Simulation summary

formula  symmetry  case  method  remark  EA [eV]  lab value
Cs2O  -  slab cut parallel to the (11-20) plane, t ≈ 8 Å, outermost Cs atoms replaced with Rb  HSE06@PBE  -  1.31  -
AlInN2  Pna21  (100)-oriented surface, d_slab = 11.5 Å  PBE+D3(BJ)  -  4.15  -
Al2O3  R3m  (11-20) surface, 4.5 Å film  PBEsol  -  3.54  Al2O3 (phase not stated): electron affinity = 1.92 eV
GeTe4Zr  Cmc21  freestanding sheet, 1L nanosheet  vdW-DF2  -  4.16  -
Hf4SSe11Zr2  -  freestanding sheet  PBEsol  -  5.14  -
wurtzite AsIn  P63mc  (11-20)-oriented surface, d_slab = 4.3 Å  LDA  -  3.67  AsIn (F-43m): electron affinity = 4.9 eV
CsGaS2-mC16  -  (001)-oriented surface, d_slab = 5.5 Å  vdW-DF-cx  -  2.38  -
Br3CaCs  P63/mmc  (10-10)-oriented surface, d_slab = 6.7 Å  PBE0@PBE  -  0.73  -
Li4O4W  I4/m  (101)-oriented surface, d_slab = 8.8 Å  PBE  -  2.11  -
trigonal Te  P3121  (0001) surface, 11.9 Å film  PBEsol  -  5.02  Te (P3121): electron affinity = 4.6 eV
zuktamrurite (FeP2)  -  (010)-oriented surface, d_slab = 14.1 Å  PW91  doubtful  5.17  -
MgCdZn2S4  P3m1  (11-20) surface, 7.8 Å film  PBEsol  -  3.72  -